[DFT (PBEsol)] WRh2Co (space group Ama2), neutral W vacancy, 32-atom cell: avg. 1NN radial relaxation around the defect (+ outward, − inward) = 0.001 Å, largest atomic shift in the host crystal = 0.045 Å
[r2SCAN+D4] MgHgZn₂S₄ (magnesium mercury zinc sulfide) (space group Cm, No. 8): electron band mass = 0.19 m_e
[r2SCAN meta-GGA] NiSe (space group P42/mnm), (110) surface, 9.1 Å film: vacuum work function = 4.80 eV
[r2SCAN meta-GGA] Mg₅MnPt₆ intermetallic (space group Immm, No. 71): formation energy from the elements = -0.88 eV atom⁻¹
[PBEsol+D3] SnSi₂N₄ (space group P2₁/m, No. 11): formation energy from the elements = -0.83 eV atom⁻¹
[DFT-LDA] NaLi₂MoO₃F₃ (space group R3, No. 146): electron band mass = 5.57 m_e
[DFT (PBEsol)] SrZn11 (space group I41/amd), Ga substituting for Zn (site 3 of 3), 1 in 22: density of electronic states g(E) within roughly 0.4 eV on either side of the Fermi level = 0.215 states/eV per atom
[DFT (PBEsol)] AuAg₅Zn₆ intermetallic (space group C2/m, No. 12), (100) face, 13.5 Å thick film: density of electronic states g(E) within roughly 0.2 eV on either side of the Fermi level = 0.297 states/eV per atom
[HLE16] LiBa₂CuP₂ (lithium barium copper phosphide) (space group P6̄m2, No. 187), (112̄0) face, 10.7 Å thick film: ionisation energy = 3.49 eV
[PET-OMat-S+D3(BJ) (machine-learned potential)] In₂Al₂BAs₂P₃ (space group Cm, No. 8): v_L (polycrystal) = 5.609 km/s, aggregate shear-wave velocity V_S = 3.101 km/s, Debye temperature Θ_D from the average sound velocity = 373.1 K
[r2SCAN+D4] K₂TlPO₄(100) (space group Imm2, No. 44), 11.3 Å thick film: calculated direct band gap = 4.038 eV
[BLYP] BiTaO4 (space group P-1), Ge substituting for Ta (site 1 of 2), 1 in 4 (remark: doubtful: it includes the strain energy of another functional's geometry): substitution energy E_sub = 8.19 eV
[EAM (force field)] W₅Ag intermetallic (space group Cmmm, No. 65) (remark: without LO-TO splitting): highest optical phonon frequency at Γ = 228 cm^-1
[HSE06 hybrid DFT] ordered Ta₀.₂₅Nb₁.₇₅N (space group P3m1, No. 156), B_N (site 2 of 4), 1 out of 16 (remark: doubtful): substitution energy E_sub = 0.70 eV
[HSE06 hybrid DFT] Rb₂RuCl₄Br₂(100) (space group I4/mmm, No. 139), 7.1 Å thick film: ionisation energy = 7.03 eV
[HISS] aluminium (Al) (space group I4/mmm, No. 139): density of electronic states g(E) within roughly 0.4 eV on either side of the Fermi level = 0.307 states/eV per atom
[r2SCAN+D3(BJ)] alpha-quartz germanium(IV) oxide, Bi_Ge, 1 out of 9: total spin magnetic moment of the cell = 1 μ_B, maximum site-projected spin moment = 0.263 μ_B
[PET-MAD-S 1.6 (machine-learned potential)] AuK5P2 (space group P6_3/mmc), substitutional Rb on the K site (next to 7 K and 4 P), substituted fraction x = 1/30: substitution energy E_sub = 0.07 eV
[DD-r2SCANH] PoI4 (space group P-1): calculated largest energy gap near the Fermi level = 2.511 eV, calculated E_LUMO − E_HOMO = 2.511 eV
[M06-SX] cubic Hf3N4 (space group I-43d): calculated largest energy gap near the Fermi level = 2.289 eV, calculated E_LUMO − E_HOMO = 2.289 eV; vs observed: band gap 1.8 eV (at an unstated temperature, by x-ray absorption and emission)
[r2SCAN meta-GGA] SrAuGa2Sn (space group Imm2), (100) surface, 8.7 Å film: vacuum work function = 3.87 eV
[HSE12] WRu₃ intermetallic (space group I4/mmm, No. 139), (100) face, 3.8 Å thick film: vacuum work function = 4.39 eV
[HSE12s] Zn2SiGeP4 (space group I-4): bulk modulus = 89 GPa
[DFT-LDA] Nb₂Mo₂WAl intermetallic (space group Cm, No. 8) (remark: doubtful: it includes the strain energy of another functional's geometry): excess enthalpy over a mechanical mixture of C2/m Mo₄WAl and C2/m Nb₄WAl = -2.778 meV/atom
[SCAN+rVV10] Mo2STe3 (space group P3m1), P substituting for S (site 2 of 2), 1 in 6: calculated E_LUMO − E_HOMO = 0.000 eV
[DFT (PBEsol)] ScTiNi2 (space group P4/mmm), Pt substituting for Ni, 25% Pt: density of electronic states g(E) within roughly 0.4 eV on either side of the Fermi level = 0.951 states/eV per atom
[r2SCAN+D3(BJ)] Ti3Sn (space group I4/mmm), (100) surface, 6.0 Å film: density of electronic states g(E) within roughly 0.2 eV on either side of the Fermi level = 1.213 states/eV per atom
[DFT (PBEsol)] Sr₃Mg₂Au₃Sn intermetallic (space group Amm2, No. 38), (010) face, 20.2 Å thick film: density of electronic states g(E) within roughly 0.2 eV on either side of the Fermi level = 0.630 states/eV per atom
[HSE06 hybrid DFT] CuGa3As2Se2 (space group P-4m2), Co substituting for Cu, 1 in 4 (remark: doubtful: the moment doesn't fit the electron count, so bands are partly filled on this k-mesh): calculated largest energy gap near the Fermi level = 0.986 eV, calculated E_LUMO − E_HOMO = 0.000 eV, total spin magnetic moment of the cell = 2.75 μ_B, maximum site-projected spin moment = 2.359 μ_B
[r2SCAN+SOC] ZrTa₃Nb₄ intermetallic (space group P4/mmm, No. 123), Na_Zr, 1 out of 4 (remark: doubtful: it includes the strain energy of another functional's geometry): substitution energy E_sub = 2.61 eV
[v2-sregTM] Ti₄TaAl₅ intermetallic (space group P2/m, No. 10), (110) face, 10.3 Å thick film: density of electronic states g(E) within roughly 0.2 eV on either side of the Fermi level = 0.913 states/eV per atom
[mTASK] copper(II) metasilicate (CuSiO₃) (space group Pmma, No. 51), Au_Cu, 1 out of 6 (remark: not the ground state): total spin magnetic moment of the cell = 4 μ_B, maximum site-projected spin moment = 0.719 μ_B